First-principles data

- CuIr in P-3m1, on the lattice of RuIr: r2SCAN density of electronic states g(E) within roughly 0.2 eV on either side of the Fermi level 0.855 states/eV per atom, Fermi velocity averaged over the Fermi surface 4.161 10⁵ m/s, isotropically averaged Drude plasma energy 6.162 eV, intraband plasma frequency ω_p (E ∥ ab) 6.312 eV, c-axis Drude plasma frequency 5.851 eV, direction-averaged resistivity scaling figure of merit (ρ_0λ) 7.273 10⁻¹⁶ Ω m²
- metacinnabar (mercury sulfide): PET-OMAD-S (machine-learned potential) Voigt-Reuss-Hill Poisson ratio ν_VRH 0.390, longitudinal sound speed in the polycrystalline material 3.175 km/s, shear sound speed (polycrystalline) 1.347 km/s, Debye characteristic temperature from elastic data 154.4 K [lab value: HgS (cinnabar, P3121): longitudinal speed of sound = 2.4 km/s, transverse speed of sound = 1.27 km/s; HgS (phase not stated): Debye temperature = 152 K (calorimetric, extrapolated to 0 K)]
- TiWTaAl in #216: PBEsol isotropic shear modulus μ (Hill approximation) 58.31 GPa, modulus of elasticity (Hill average) 158.6 GPa, elastic constant C11 228.4 GPa, elastic constant C12 169.3 GPa, elastic constant C44 91.65 GPa, Voigt-Reuss-Hill Poisson ratio ν_VRH 0.360
- Ba₃ZnCd₂ in #164: PBEsol density of electronic states g(E) within roughly 0.4 eV on either side of the Fermi level 0.820 states/eV per atom, ΔE_mix vs. Pm3̄m BaCd and Pm3̄m BaZn 5.773 meV/atom, isotropic shear modulus μ (Hill approximation) 15.19 GPa, modulus of elasticity (Hill average) 37.69 GPa, highest zone-center phonon frequency of the computed cell 95.25 1/cm, Voigt-Reuss-Hill Poisson ratio ν_VRH 0.241
- carobbiite (potassium fluoride): PBEsol K_0 34 GPa [lab value: bulk modulus = 31.8 GPa (cubic, single crystal, 295 K, derived from single-crystal elastic constants)]
- C49 titanium disilicide: PBEsol volume 13.9 Å³/atom [lab value: TiSi2 (Fddd): volume = 14.14 Å³/atom (diffraction)]
- rosiaite (lead metaantimonate), at p = 3 GPa: PBEsol (remark: without LO-TO splitting) highest Γ-point phonon frequency 653 1/cm
- BN in F-43m, +1% biaxial strain in the (001) plane: non-SCC DFTB (tight binding) harmonic mean of the directional hole effective masses 0.637 m0, strain-induced change in total energy 2.684 meV/atom, avg. in-plane stress (+ = tension) 6.632 GPa
- V₂MoB₆ in #166: PET-OMAD-S (machine-learned potential) formation enthalpy -0.63 eV per atom
- CsCl-type IrAl, at p = 10 GPa: MS2 volume 12.8 Å³/atom
- MgInAlO4 in R3m: PBEsol density 4.887 g/cm³, average distance from each atom to its closest neighbor 1.944 Å, unit-cell parameter a 3.281 Å, lattice parameter c 25.16 Å, average Mg-site bond length (4 nearest neighbors) 1.967 Å
- NbRu₂Al in #225, at p = 6 GPa: PET-OMAD-S (machine-learned potential) (remark: without LO-TO splitting) highest Γ-point phonon frequency 319 1/cm